First-principles data

NaSnP (P63mc) was studied in rev-vdW-DF2, where its formation energy per atom equals -0.34 eV/atom. barium iron molybdate (Ba2FeMoO6) (R-3m) was studied in r²SCAN, where its formation energy per atom equals -2.54 eV/atom. GdZnPO (R-3m) was studied in HSE, where its ρ_calc equals 6.59 g/cm³. Within HSE, NaYO2 (R3m) is found to have an average volume per atom of 13.9 A^3/atom. In experiments on NaYO2 (C2/c), the volume is 13.62 Å³/atom (diffraction). Os2SbO6 (P-31m) was studied in r²SCAN+rVV10, where its formation energy per atom equals -1.10 eV/atom. zinc perrhenate (ZnRe2O8) (P-3m1) was studied in HSE, where its computed smallest direct gap equals 5.65 eV. Ta5W2Os2 (C2/m) was studied in GGA-PBE, where its ρ_calc equals 18.17 g/cm³, its energy relative to competing phases equals 22 meV per atom, its atomization energy per atom equals 8.51 eV/atom and its density of states at the Fermi energy equals 0.40 per eV per atom. Within r²SCAN, ZrTiGe (P4/nmm) is found to have a shear modulus of elasticity of 76 GPa and a Young's modulus of 191 GPa. BPH2F6 (P1) was studied in r²SCAN+D4, where its ρ_calc equals 2.27 g/cm³ and its energy relative to competing phases equals -4 meV per atom. CaAlOsO5 (C2/c) was studied in r²SCAN, where its average volume per atom equals 12.1 A^3/atom. LiCo2Se2 (Cmcm) was studied in r²SCAN, where its maximum on-site magnetic moment equals 1.95 μB, its magnetization equals 0.00 T, its Fermi-level spin polarization magnitude equals 0.0 % and its energy advantage of parallel spin alignment over the best alternative arrangement equals -34.1 meV per magnetic atom. beta-Ni2As2O7 (C2/m) was studied in r²SCAN, where its formation energy per atom equals -1.28 eV/atom.